First-principles data

tetragonal tristrontium aluminate in I4/mmm, no. 139
functional: PBE0
static dielectric constant: 12.5

PdAg5 in Cmmm, (010) surface
functional: r2SCAN meta-GGA
surface energy: 1.01 J/m2

monoclinic Zn₂Ge₃O₈ in C2/m, no. 12, temperature: 300
functional: Boltzmann equation in r2SCAN
mean lattice thermal conductivity in r2SCAN at 300 K: 14.0 W/(m K)
lattice thermal conductivity in its worst direction at 300 K by the Boltzmann equation in r2SCAN: 11.05 W/(m K)
ratio of the best direction's lattice thermal conductivity to the worst's at 300 K by the Boltzmann equation in r2SCAN: 1.54
mean width of the phonons, as a share of their frequency, at 300 K by the Boltzmann equation in r2SCAN: 1.70 %
share of the lattice thermal conductivity that is tunnelling between modes at 300 K by the Boltzmann equation in r2SCAN: 2.57 %

chalcopyrite CuBSe2 in I-42d
functional: strained cells' levels (r2SCAN, without spin-orbit coupling)
holes' deformation potential: 1.6 eV

triclinic In₅SnSb₃Te in P1, no. 1
functional: Boltzmann equation in r2SCAN
remark: without scattering by electrons
ratio of the best direction's lattice thermal conductivity to the worst's at 300 K by the Boltzmann equation in r2SCAN: 1.03
lattice thermal conductivity in its worst direction at 300 K by the Boltzmann equation in r2SCAN: 5.81 W/(m K)
mean lattice thermal conductivity in r2SCAN at 300 K: 5.9 W/(m K)

Pd3AgBi in P21/m
functional: DFT (PBEsol)
bulk modulus: 145 GPa

rhombohedral gadolinium gallium oxide Gd₃GaO₆ in R3̄, no. 148, temperature: 300
functional: r2SCAN meta-GGA
share of the heat-carrying phonons' scattering that is by four-phonon collisions at 300 K by the Boltzmann equation in r2SCAN: 4.0 %
free path beyond which half of the heat is carried at 300 K by the Boltzmann equation in r2SCAN: 75.8 nm

monoclinic IGZO in P2₁/m, no. 11, temperature: 300
functional: r2SCAN meta-GGA
lattice thermal conductivity along c at 300 K by the Boltzmann equation in r2SCAN: 7.75 W/(m K)
rise in the lattice thermal conductivity in r2SCAN at 300 K with one isotope of each element: 0.83 %

CuAlSeS in I212121
functional: r2SCAN+rVV10
lattice thermal conductivity in its best direction at 300 K by the Boltzmann equation in r2SCAN: 6.03 W/(m K)

tetragonal ordered Mg₀.₅Zn₀.₅Te in P4̄m2, no. 115, (100) slab
functional: r2SCAN+rVV10
surface energy: 0.44 J/m2

trigonal strontium zinc nitride SrZn₂N₂ in P3̄m1, no. 164
functional: r2SCAN meta-GGA
volume: 13.4 Å³/atom

orthorhombic Sr-Mg-Pt compound SrMgPt in Pnma, no. 62
functional: r2SCAN meta-GGA
formation energy: -0.79 eV/atom

RbNbCl6 in C2/c
functional: a photodiode's simulation (drift-diffusion, with HSE06's gap and AMSET on r2SCAN's bands)
photodiode bandwidth: 0.05 GHz
bandwidth-efficiency product: 0.05 GHz
saturation current density: 2.3 A/cm²
quantum efficiency at 355 nm: 100 %

Y2GeP in C2/m, (20-1) surface
functional: r2SCAN meta-GGA
surface energy: 0.85 J/m2

trigonal BiAlTeO₆ in P312, no. 149
functional: r2SCAN meta-GGA
lattice thermal conductivity along a at 300 K by the Boltzmann equation in r2SCAN: 7.42 W/(m K)
lattice thermal conductivity along b at 300 K by the Boltzmann equation in r2SCAN: 7.42 W/(m K)
lattice thermal conductivity along c at 300 K by the Boltzmann equation in r2SCAN: 5.35 W/(m K)
free path beyond which half of the heat is carried at 300 K by the Boltzmann equation in r2SCAN: 22.4 nm
mean lattice thermal conductivity with one isotope of each element at 300 K by the Boltzmann equation in r2SCAN: 6.76 W/(m K)
share of the heat-carrying phonons' scattering that is by four-phonon collisions at 300 K by the Boltzmann equation in r2SCAN: 6.5 %

orthorhombic gallium aluminum nitride Ga₂AlN₃ in Imm2, no. 44
functional: r2SCANh
computed band gap: 3.74 eV
measured: Ga2AlN3 (alloy, P63mc): band gap 4.09 eV (film, photoluminescence peak)

monoclinic manganese aluminum silicide Mn₂AlSi₂ in C2/m, no. 12
functional: r2SCAN meta-GGA
reflectance at 58.4 nm by TDDFT: 14.4 %
reflectance at 30.4 nm by TDDFT: 0.32 %
depth of absorption at 58.4 nm by TDDFT: 17.9 nm
depth of absorption at 30.4 nm by TDDFT: 48.2 nm

CaBi2Ta2O9 in Cmc21
functional: G0W0 with spin-orbit coupling
computed band gap: 4.64 eV

cubic copper cobalt indium sulfide CuCo₄InS₈ in F4̄3m, no. 216
functional: r2SCAN meta-GGA
bulk modulus: 114 GPa

tetragonal Rb-Hg-In compound RbHg₂In₄ in I4/mmm, no. 139
functional: Meep, on r2SCAN+rVV10
contrast of the mask's dense lines: 96.6 %
mask's difference in best focus between two pitches: 22.1 nm

tetragonal LaPd₂GeSb in P4/nmm, no. 129
functional: r2SCAN+rVV10
volume: 21.0 Å³/atom

rhombohedral potassium tetraselenoantimonate in R3c, no. 161
functional: r2SCAN+rVV10
formation energy: -1.03 eV/atom

orthorhombic samarium monoaluminate in Pnma, no. 62
functional: HSE06 hybrid DFT
formation energy: -3.43 eV/atom
measured: formation enthalpy -3.7104 eV/atom (perovskite, 298 K)

orthorhombic potassium thorium sulfide K₂Th₂S₅ in Cmce, no. 64
functional: r2SCAN+rVV10
shear modulus: 25 GPa
Young's modulus: 63 GPa

CaLaZn10 in P6/mmm, (11-20) surface
functional: r2SCAN meta-GGA
surface energy: 1.13 J/m2

tetragonal AlGe₂Bi in I4̄2d, no. 122
functional: r2SCAN+rVV10
bulk modulus: 55 GPa

monoclinic NdCd₄O(BO₃)₃ in Cm, no. 8, (201̄) slab
functional: r2SCAN meta-GGA
surface energy: 0.68 J/m2

hexagonal Ba(SH)Br in P6₃mc, no. 186
functional: r2SCAN+rVV10
volume: 28.9 Å³/atom

hexagonal Zr-Cu-Pb compound Zr₆CuPb₂ in P6̄2m, no. 189
functional: r2SCAN meta-GGA
bulk modulus: 109 GPa

rhombohedral ordered Cd₀.₅Zn₀.₅Te₀.₅S₀.₅ in R3m, no. 160
functional: r2SCAN meta-GGA
formation energy: -0.58 eV/atom

MgHfN2 in I41/amd
functional: r2SCAN meta-GGA
electronic permittivity by r2SCAN: 7.45

rhombohedral ordered CdSe₀.₂₅S₀.₇₅ in R3m, no. 160
functional: HSE06 hybrid DFT
computed least direct gap: 1.68 eV
density: 4.92 g/cm³
energy above competing phases: 8 meV/atom